Calculated properties

V33Cr3B16As6 [C2] by r2SCAN meta-GGA → formation energy -0.7 eV per atom
NbMn2 [I4/mmm], no spin by r2SCAN+rVV10 → formation energy 0.4 eV per atom [observed: NbMn2 (P63/mmc): formation enthalpy -45.2 kJ/mol, or -0.156 eV per atom (at 298 K, by drop calorimetry)]
CrNi2Ga2 [C2/m] by r2SCAN meta-GGA → formation energy -0.3 eV per atom
Cs4AsS5 [C2/m] by r2SCAN meta-GGA → formation energy -1.1 eV per atom
MoNi2Si2 [P21/m] by r2SCAN meta-GGA → formation energy -0.4 eV per atom
K3DyF6 [P-31m] by r2SCAN meta-GGA → formation energy -3.5 eV per atom
FeCuC [No. 156] by r2SCAN meta-GGA → formation energy 0.1 eV per atom
Ba2TiSiP4 [No. 70] by r2SCAN meta-GGA → formation energy -1.0 eV per atom
Fe11O16 [No. 6] by HSE06 hybrid DFT → formation energy -1.7 eV per atom
CuCrTiO4 [C2/m] by r2SCAN+U → formation energy -2.4 eV per atom
Zn3MoO5 [P3] by r2SCAN meta-GGA → formation energy -1.8 eV per atom
In27As24S4 [No. 146] by r2SCAN+rVV10 → formation energy -0.4 eV per atom
CoO(OH) [No. 62] by r2SCAN+rVV10 → formation energy -1.3 eV per atom
Cr3S4 [No. 227] by r2SCAN meta-GGA → formation energy -1.0 eV per atom [observed: Cr3S4 (brezinaite, C2/m): formation enthalpy -599.2 kJ/mol (298.15 K)]
RuSb2O6 [No. 136] by r2SCAN meta-GGA → formation energy -1.3 eV per atom
AgTeOF5 [No. 15] by r2SCAN meta-GGA → formation energy -1.8 eV per atom
Ta2ReOs3Al2 [No. 224] by r2SCAN meta-GGA → formation energy -0.6 eV per atom
PdHfO2 [R-3m] by r2SCAN meta-GGA → formation energy -2.3 eV per atom
PdTe4 [No. 11] by r2SCAN+rVV10 → formation energy -0.2 eV per atom
Ga6Se [P-1], no spin by r2SCAN meta-GGA → formation energy -0.1 eV per atom
Mn22AgB6 [No. 225] by r2SCAN meta-GGA → formation energy -0.1 eV per atom
CrTi2N3 [No. 71] by DFT (PBEsol) → formation energy -1.5 eV per atom
NiAl2O5 [P-1] by r2SCAN+U → formation energy -2.4 eV per atom
YbYI5 [C2/m] by r2SCAN+rVV10 → formation energy -1.7 eV per atom